IrCu8 intermetallic [I4/mmm, No. 139]; GGA-PBEsol; lowest Γ-point phonon frequency excluding acoustic modes (imaginary reported as negative) 126.4 1/cm
Ca2Os2Ge2C [C2/m]; GGA-PBEsol (remark: without LO-TO splitting); highest optical phonon frequency at Γ 946 1/cm
Na3NbS2Se2 [Fmm2, No. 42]; r²SCAN; E_f -1.24 eV per atom
NbMo2 intermetallic [P4/nmm, No. 129]; HSE; calculated band gap 0.00 eV
TlTeS [P1, No. 1]; HSE (remark: doubtful); conduction-band effective mass 0.31 m_e
trilead tetraoxide (Pb3O4) [Pbam, No. 55], under uniaxial strain of +4.5% in the [010] direction; GGA-PBEsol; V/N 17.1 Å³ per atom; vs observed: unstrained Pb3O4 (P42/mbc): volume 18.20 Å³/atom (293 K, diffraction)
Be5Se2Te3 [I-4m2, No. 119]; r²SCAN; directionally averaged hole effective mass (harmonic mean) 0.340 m_e
indium aluminum nitride InAl3N4 [P3m1, No. 156], at 8 GPa; QSGW; calculated direct band gap 3.562 eV